Simulation summary

We ran hybrid DFT (HSE06) on Mg2AsI5Br2 in P-1 and found that its calculated minimum vertical gap between the valence and conduction bands is 3.26 eV and its ρ_calc is 3.94 g/cm3. When orthorhombic GaTaO4 in Cmmm is calculated with hybrid DFT (HSE06), the calculated minimum vertical gap between the valence and conduction bands is 3.63 eV and the bandgap calculated with spin–orbit coupling (SOC) is 3.64 eV. As measured, GaTaO4 (P2/c) has a band gap of 4.61 eV (powder, diffuse reflectance). We ran hybrid DFT (HSE06) on rhombohedral K2Ba4Zn5Sn29 in R3m and found that its calculated minimum vertical gap between the valence and conduction bands is 0.09 eV. We ran PBE0 on monoclinic AcZrNbO6 in P21/c and found that its calculated minimum vertical gap between the valence and conduction bands is 5.74 eV, its bandgap calculated with spin–orbit coupling (SOC) is 5.65 eV, its ρ_calc is 6.73 g/cm3 and its energy above the lowest-energy combination of other phases is 25 meV per atom.